First-principles data

We ran r²SCAN on Ag2AuTlTiO4 (No. 111) and found that its volume per atom is 19.8 A^3/atom.
When CaYZn4 (No. 216) is calculated with r²SCAN, the volume per atom is 19.1 A^3/atom.
When CsAgSe (No. 129) is calculated with PET-MAD-S 1.6 (machine-learned potential), the volume per atom is 30.6 A^3/atom.
We ran PBEsol on MgP2O6 (magnesium metaphosphate) (No. 12) and found that its volume per atom is 11.5 A^3/atom.
When Ca3PIBr2 (No. 123) is calculated with optB88-vdW, the volume per atom is 30.1 A^3/atom.
We ran PET-OMat-S (machine-learned potential) on RbPtO6I (P312) (-0.8% biaxial strain in the (11-20) plane) and found that its volume per atom is 17.0 A^3/atom.
When TaRuCoAl (No. 99) is calculated with PBEsol, the volume per atom is 13.6 A^3/atom.
We ran PET-MAD-S 1.6 (machine-learned potential) on Cs2Ag2TiS4 (C222) and found that its volume per atom is 28.2 A^3/atom. In the lab, Cs2Ag2TiS4 (P42/mcm) shows a volume of 27.35 Å³/atom (153 K, diffraction).
We ran PET-OMAD-S (machine-learned potential) on Tl2In3Br3I2 (No. 12) and found that its volume per atom is 36.7 A^3/atom.
We ran MACE-MPA-0+D3(BJ) (machine-learned potential) on RbKCaSnO4 (No. 10) and found that its volume per atom is 15.5 A^3/atom.
When CaBeSbH (P3m1) is calculated with PBEsol, the volume per atom is 16.7 A^3/atom.
We ran r²SCAN on Tl2FBr (No. 166) and found that its volume per atom is 28.0 A^3/atom.
When Cs3RbPd2Te3Se (No. 1) is calculated with PBEsol, the volume per atom is 34.9 A^3/atom.
When O1-NiO2 (P-3m1) is calculated with rVV10 (remark: doubtful: it relaxed to a cell whose proportions differ from the given one's by over 8%), the volume per atom is 10.0 A^3/atom.
We ran r2SCAN+SOC on RbKTl2Cl4 (No. 10) and found that its volume per atom is 33.4 A^3/atom.
We ran HSE06 on NiAs-type aluminum arsenide (+1% uniaxial strain parallel to [0001]) and found that its volume per atom is 18.1 A^3/atom. Experiment gives unstrained AlAs (F-43m) a volume of 22.67 Å³/atom (diffraction).
We ran r2SCAN+D3(BJ)-ATM on CuMgZnAlS4 (I-4) and found that its volume per atom is 19.5 A^3/atom.
When In3NP2 (No. 186) is calculated with PBEsol, the volume per atom is 21.9 A^3/atom.
We ran r2SCAN+D3(BJ)-ATM on Al6BAs7 (No. 160) and found that its volume per atom is 21.4 A^3/atom.
When Ag4Sn2SeS3Te2 (No. 1) is calculated with HSE06, the volume per atom is 28.2 A^3/atom.
We ran PET-MAD-S 1.6 (machine-learned potential) on TaPSe (No. 71) and found that its volume per atom is 17.3 A^3/atom.
We ran LDA on Hf3ZrC (No. 221) and found that its volume per atom is 18.1 A^3/atom.
When ScAlN2 (No. 59) is calculated with SevenNet-l3i5 (machine-learned potential), the volume per atom is 10.0 A^3/atom.
When AuAgCl6 (R-3) is calculated with PBEsol, the volume per atom is 23.6 A^3/atom.
We ran HSE06 on BNbO4 (No. 216) and found that its volume per atom is 18.1 A^3/atom. As measured, BNbO4 (I41/amd) has a volume of 8.81 Å³/atom (diffraction).
We ran optB88-vdW on InSe (indium monoselenide) (No. 12) and found that its volume per atom is 30.2 A^3/atom.
We ran r²SCAN on InCu2Sb (No. 47) and found that its volume per atom is 19.4 A^3/atom.
When Ag2CdSe4 (No. 88) is calculated with PBEsol, the volume per atom is 22.2 A^3/atom.
When Mo5NbRh2 (No. 115) is calculated with r2SCAN+SOC, the volume per atom is 15.5 A^3/atom.
When Ag2HgSnSe4 (No. 121) is calculated with optB86b-vdW, the volume per atom is 28.3 A^3/atom. Experimentally, Ag2HgSnSe4 (Pmn21) has a volume of 27.13 Å³/atom (diffraction).
We ran PBEsol on Cs4Na2PAs (No. 187) and found that its volume per atom is 37.9 A^3/atom.
We ran PET-OMat-S (machine-learned potential) on CoPd5 (No. 189) (+2.25% isotropic strain within the (10-10) plane) and found that its volume per atom is 15.1 A^3/atom.